Calculated properties

[r2SCAN+U] β-RbMnCl3·2H2O: volume per atom = 16.3 A^3/atom [experiment: volume 16.31 Å³/atom (diffraction)]
[r2SCAN+U] Ba3Fe2Ga2Al2O12 (space group P21): volume per atom = 15.7 A^3/atom
[r2SCAN] SrZn2F6 (strontium zinc fluoride) (space group P-31m): volume per atom = 14.1 A^3/atom
[r2SCAN] MgMn3Rh3P4 (space group P-6m2): volume per atom = 13.8 A^3/atom
[r2SCAN] intermetallic Zr3Co6Ga2 (space group Im-3m): volume per atom = 14.4 A^3/atom
[r2SCAN] Hg3HfSe2F6 (space group P-3m1): volume per atom = 19.3 A^3/atom
[r2SCAN+U] PbCoF4 (lead cobalt fluoride) (space group I41/a): volume per atom = 14.9 A^3/atom
[r2SCAN] intermetallic Sc6FeCo5 (space group Immm): volume per atom = 15.7 A^3/atom
[r2SCAN+rVV10] Y2SiTe (space group R3m): volume per atom = 27.6 A^3/atom
[r2SCAN] intermetallic Tb3Ga5 (space group Pnma): volume per atom = 21.1 A^3/atom
[r2SCAN] CaNi4GeP2 (space group P4/mmm): volume per atom = 13.8 A^3/atom
[r2SCAN+rVV10] Na4La3YTe8 (sodium lanthanum yttrium telluride) (space group R-3m): volume per atom = 33.4 A^3/atom
[r2SCAN+U] Na2LiNpI6 (sodium lithium neptunium iodide) (space group R3): volume per atom = 38.5 A^3/atom
[r2SCAN] intermetallic Zr3Ni12In (space group P4/mmm): volume per atom = 12.8 A^3/atom
[r2SCAN+rVV10] Fr2Ag2HfSe4 (francium silver hafnium selenide) (space group C222): volume per atom = 31.9 A^3/atom
[r2SCAN] GdRu2SiP (space group I4mm): volume per atom = 16.2 A^3/atom
[r2SCAN] Hf2NbMn3 (space group Amm2): volume per atom = 16.9 A^3/atom
[r2SCAN+U+rVV10] cobalt(III) bromide (CoBr3) (space group C2/m): volume per atom = 25.5 A^3/atom
[r2SCAN+rVV10] C18H15BrO3 (space group P21): volume per atom = 10.1 A^3/atom
[r2SCAN+rVV10] KFeZrSe3 (potassium iron zirconium selenide) (space group P21/m): volume per atom = 24.8 A^3/atom
[r2SCAN] BiMn2GaS6 (bismuth manganese gallium sulfide) (space group P21/m): volume per atom = 21.6 A^3/atom
[r2SCAN] intermetallic La4Pd3Ag (space group Pmm2): volume per atom = 26.4 A^3/atom
[r2SCAN] Sc2TiAs3 (scandium titanium arsenide) (space group I4/mmm): volume per atom = 19.3 A^3/atom
[r2SCAN+rVV10] OsTe2Cl12 (space group P-1): volume per atom = 26.6 A^3/atom